First-principles data

With PET-OMat-S+D3(BJ) (machine-learned potential), we obtain for F6KP in R-3, rhombohedral an average volume per atom of 13.4 Å³/atom. Experiment gives F6KP (Pa-3) a volume of 14.32 Å³/atom (diffraction).